Calculated properties

antifluorite potassium hexachlororhenate in #225, under uniaxial strain of +1.5% in the [001] direction
functional: DFT-HSE06
remark: not the ground state
theoretical band-gap energy: 2.8 eV

HfZrTi4Mo2C6 in #6
functional: DFT-HSE06
theoretical band-gap energy: 0.0 eV

titanium orthosilicate in #65, with the lattice vectors of GeSiO4
functional: GW (G0W0@HSE06)
theoretical band-gap energy: 3.4 eV

Nb2Mo5 in #12, -3% (001) biaxial strain
functional: HISS
theoretical band-gap energy: 0.0 eV

Cu4ZnCdSn2S8 in #5, -2% (001) biaxial strain
functional: HSEsol
theoretical band-gap energy: 1.3 eV

Ta3WC4 in #221
functional: DFT-HSE06
theoretical band-gap energy: 0.0 eV

Nb3TaMo4 in #123
functional: DFT-HSE06
theoretical band-gap energy: 0.0 eV

Rh5Cu2 in #71, under uniaxial strain of +2.4% in the [001] direction
functional: DFT-HSE06
theoretical band-gap energy: 0.0 eV

C20H16Br2 in P-1
functional: DFT (LDA)
theoretical band-gap energy: 3.2 eV

barium orthovanadate in #166
functional: DFT-HSE06
theoretical band-gap energy: 5.5 eV
experimental value: optical gap 4.0 eV (rhombohedral, fundamental absorption boundary, optical absorption)

C6H4N2O4 in #14, at 1.5 gigapascals
functional: SCAN+rVV10
theoretical band-gap energy: 2.5 eV

AgHg2GaS2Se2 in #8, with the lattice vectors of AgCd2GaS2Se2
functional: HSEsol
theoretical band-gap energy: 0.6 eV

C14H8S6 in #14, at 2 gigapascals
functional: r2SCAN+D3(BJ)
theoretical band-gap energy: 0.9 eV

Ru2RhNi2Ga5 in #166, under uniaxial strain of -0.5% in the [0001] direction
functional: PBEsol+DMFT
theoretical band-gap energy: 0.0 eV

CrTi5MoN7 in #160
functional: BEEF-vdW
theoretical band-gap energy: 0.0 eV

PuIr3B2 in #191
functional: DFT-HSE06
theoretical band-gap energy: 0.0 eV

C10H12Br2CuN4O2 in P-1, at 1 GPa
functional: DFT (LDA)
theoretical band-gap energy: 0.2 eV

Ir3Co4 in #160, under uniaxial strain of +2% in the [1-100] direction
functional: HSEsol
theoretical band-gap energy: 0.0 eV

potassium tetratitanate in #12, at 8 gigapascals
functional: DFT-HSE06
theoretical band-gap energy: 5.0 eV
experimental value: K2Ti4O9 (C2/m) at ambient pressure: band gap 3.54 eV (optical absorption edge)

RbScI4O12 in #5
functional: DFT-HSE06
theoretical band-gap energy: 5.0 eV

TlTe in I4/mcm, on the lattice of TlSe
functional: DFT-HSE06
theoretical band-gap energy: 0.0 eV

BeAg2SnSe4 in #121
functional: DFT-r2SCAN
theoretical band-gap energy: 0.2 eV

silver gallium telluride in #115
functional: B1WC
theoretical band-gap energy: 0.5 eV
experimental value: AgGaTe2 (I-42d): band gap 1.32 eV

Ti3Mn8Al in #156
functional: LAK
theoretical band-gap energy: 0.0 eV